Calculated properties

Q: What does DFT (PBE) give for spinel trigermanium tetranitride?
A: The Poisson's ratio (Hill average) is 0.202, the Vickers hardness (empirical estimate) is 23.82 GPa, the longitudinal speed of sound in a polycrystal is 8.170 km/s, the transverse speed of sound in a polycrystal is 4.991 km/s and the elastic Debye temperature is 755.1 K.
Experimentally, it has a Vickers hardness of 28 GPa (load 1 N).

Q: What does r2SCAN meta-GGA give for Ge2HfO8Zr (C2/m, monoclinic)?
A: The density is 6.625 g/cm³, the mean distance to the nearest neighbour is 1.925 Å, the lattice constant a is 13.33 Å, the lattice constant b is 3.116 Å, the lattice constant c is 7.261 Å and the β of the conventional cell is 115.5 °.